Computed values

r2SCAN predicts that a neutral platinum-on-rhodium antisite defect (PtRh) in RhPtPdSn [Pmmm] (supercell size: 32 atoms) has a mean outward relaxation of the nearest neighbours around the defect of 0.014 Å and a greatest distance moved by any host atom of 0.028 Å.
PBEsol gives the MgZr4Cu(101) surface [P4/mmm] (12.1 Å thick film) a workfunction of 3.42 eV.
r2SCAN predicts that germanium substituting for phosphorus (GeP) in BaTiP2S8 [P-3] (on 1 of 6 sublattice sites) has an a-axis lattice constant of 5.994 Å, a c lattice constant of 8.625 Å, an average nearest-neighbor distance at the 4-coordinate dopant site of 2.207 Å and a change in average atomic volume of 0.704 %.
r2SCAN predicts that Ti7C2N5 [R-3m] has a formation enthalpy of -1.71 eV per atom.
HSE06 predicts that a neutral N interstitial in SrPdRhGe2 [P4/nmm] (30-atom cell) has a mean density of states in a window of roughly ±0.4 eV centred on EF of 0.294 states/eV per atom.
r2SCAN+rVV10 gives the CaZr4Zn5(101) surface [P4/mmm] (6.6 Å thick film) a workfunction of 3.75 eV.
PBEsol gives the Ru6Pt(100) surface [C2/m] (13.3 Å thick film) a theoretical energy gap of 0.00 eV.
BEEF-vdW predicts that a neutral Nb vacancy in LaNb2Ni9 [C2/m] (36-atom cell, from the pure elements) (remark: doubtful: it includes the strain energy of another functional's geometry) has an E_f of 1.86 eV.
LDA predicts that α-lead monoxide [P4/nmm] has a theoretical largest Eg near the Fermi energy of 1.054 eV and a theoretical electronic gap between occupied and empty levels of 1.054 eV. In experiments on it, the band gap is 1.8 eV (tetragonal alpha-PbO (litharge), single crystal, reflectivity).
PBEsol gives the MoRu4Co(11-20) surface [P-6m2] (8.1 Å thick film) a mean density of states in a window of roughly ±0.2 eV centred on EF of 1.290 states/eV per atom, a spin polarization near the Fermi level of -6.80 % and a largest local magnetic moment (spin contribution) of 1.668 μB.
SevenNet-l3i5 (machine-learned potential) gives a neutral indium-site vacancy (VIn) in Mg4In2N [I41/amd] (28-atom cell, chemical potentials of the pure elements) an E_f of 0.55 eV.
HSE06 gives Tl2HfSe3 [P21/m] a theoretical direct gap Eg,dir of 1.096 eV and a harmonic average of the effective mass of holes over crystal directions of 0.280 m₀.